DFT results

r2SCAN run on Sc₄GeS₂ in I4/mmm, tetragonal, spin-orbit: if heavy finished: electrical resistivity of a square nanowire 8 nm wide at room temperature (r2SCAN, with any SOC correction) = 54.9 μΩ·cm
r²SCAN+U run on cubic Na₂WO₄ finished: volume per atom = 13.4 A^3/atom [measured: volume = 13.59 Å³/atom (298 K, diffraction)]
AMSET without the carriers' screening of phonons (r²SCAN's bands fitted to HSE06's, with spin-orbit coupling) run on MgBeGe₂P₄ in I-4, tetragonal finished: AMSET-calculated hole mobility μh at 900 K = 37 cm2/V·s, AMSET power factor S²σ at optimal hole doping at 900 K = 52.1 μW/(cm K²), S (AMSET, p = 10¹⁹ cm⁻³, T = 900 K) = 503 μV K⁻¹, ZT_max (p-type, T = 900 K, κph assumed) = 1.98, hole drift mobility along the second-best axis at T = 900 K from AMSET = 37 cm2/V·s, hole POP scattering rate at 900 K (undoped crystal) = 64.0 per ps
r²SCAN, quasi-harmonic to first order run on GdNiC₂ in Amm2, orthorhombic finished: r2SCAN-calculated average linear thermal expansivity at room temperature = 7.8 ×10⁻⁶ K⁻¹, r2SCAN average linear TEC in the range 300–1000 K = 8.9 ×10⁻⁶ K⁻¹, r2SCAN-calculated mean Grüneisen constant at room temperature = 1.36, isochoric temperature derivative of pressure at room temperature from r2SCAN = 3.48 MPa/K
PBEsol run on tsumoite (BiTe) finished: theoretical density = 8.31 g/cc, energy relative to the most stable decomposition products = 3 meV/atom, DOS(EF) = 0.02 per eV per atom [measured: density = 8.16 g/cm³ (tsumoite, measured specific gravity)]
r²SCAN+rVV10 run on Bi₂SeS₂ in R-3m, rhombohedral finished: theoretical density = 6.85 g/cc, energy relative to the most stable decomposition products = 42 meV/atom, cohesive energy per atom = 3.18 eV/atom
r²SCAN+rVV10 run on BaSrMgP₂ in Cmc2₁, orthorhombic finished: volume per atom = 28.2 A^3/atom
r²SCAN, with independent particles run on FeNiAs₄ in P2₁/c, monoclinic, gap: HSE06, wavelength: 365, period: 100, width: 30, height: 150 finished: film n at 365 nm = 3.42, k_film(365 nm) = 3.25